DFT results

| formula | symmetry | system | method | net magnetic moment μ [μB/atom] | measured |
|---|---|---|---|---|---|
| SnVS4 | - | isolated sheet | PBEsol | 0.12 | - |
| MnFe2Ni | P4mm | - | PBE | 0.85 | - |
| Na2Li3CrF8 | R-3m, #166 | - | PBE+U | 0.21 | - |
| Co8Zn5B4 | Cmmm, #65 | - | PBE | 0.00 | - |
| La2FeAlO6 | P4/mmm, #123 | at 20 GPa | PBE | 0.23 | - |
| HfVO4 | R-3m, #166 | - | LAK | 0.17 | - |
| Ni3Pd | Cmmm, #65 | at 8 GPa | PBE | 0.52 | Ni0.75Pd0.25 (alloy, Fm-3m) at ambient pressure: saturation moment per atom = 0.59 μB |
| zinc blende ferrous oxide | F-43m, #216 | on the lattice of ZnO | HSE06 | 2.03 | - |